Calculated properties

TlGd2CaN (P4/mmm) by r²SCAN => theoretical band gap 0.0 eV
Pt3Y2Si (P21/m) by r²SCAN => theoretical band gap 0.0 eV
FeOCl-type titanium(III) oxychloride by HSE06 => theoretical band gap 2.4 eV [measured: band gap = 1.8 eV (bulk)]
La2MgTiO6 (P21/c), start: r²SCAN by GW (G₀W₀@r²SCAN) => theoretical band gap 5.5 eV
PbTl2Cs3 (I4/mmm) by PBE => theoretical band gap 0.0 eV
CuKS (Pnma) by DD-r²SCANH with spin-orbit coupling => theoretical band gap 4.0 eV
yttrium tantalate (I41/amd) by HSE06 => theoretical band gap 6.0 eV [measured: YTaO4 (P2/c): band gap = 5.1 eV (powder, absorption edge and luminescence excitation)]
KBaSrBiO5 (Cc) by r²SCAN => theoretical band gap 1.4 eV
CaNi(CN)2 (P3m1) by r²SCAN+rVV10 => theoretical band gap 0.0 eV
Pt2GdSi2 (P4/nmm) by PBE => theoretical band gap 0.0 eV
SnCaRa (P4/nmm) by r²SCAN => theoretical band gap 0.5 eV
NaCl-type zirconium monophosphide by r²SCAN => theoretical band gap 0.0 eV
Pb2RbClF4 (P4mm) by HSEsol => theoretical band gap 4.7 eV
AlLi6P3 (Cm) by evGW0 => theoretical band gap 2.3 eV
MoSrRa2O6 (R-3) by HSE06 => theoretical band gap 3.6 eV
IrCu3La4O12 (P-1) by r²SCAN => theoretical band gap 0.0 eV